| Compound | Symmetry | Case | Theory | Remark | Result | experiment |
|---|---|---|---|---|---|---|
| MgZnO2 | P4/mmm, tetragonal | - | GW (G0W0@PBE) | - | computed Eg^dir 4.603 eV | MgZnO2 (alloy, P63mc): band gap = 4.5 eV (film) |
| 2H-SiC | P63mc, hexagonal | -0.75% biaxial strain parallel to (10-10) | DFT (PBEsol) | without LO-TO splitting | highest-frequency Γ mode without LO–TO splitting 841 cm^-1 | unstrained SiC (3-layer polytype, F-43m): highest zone-centre phonon = 795 cm⁻¹ (Raman) |
| Li2RhAl | F-43m, cubic | - | DFT (PBEsol) | without LO-TO splitting | highest-frequency Γ mode without LO–TO splitting 453 cm^-1 | - |
| Lu2Si2O7 | C2/m | - | DFT (PBEsol) | - | volume 12.6 A^3/atom | volume = 12.51 Å³/atom (293 K, diffraction) |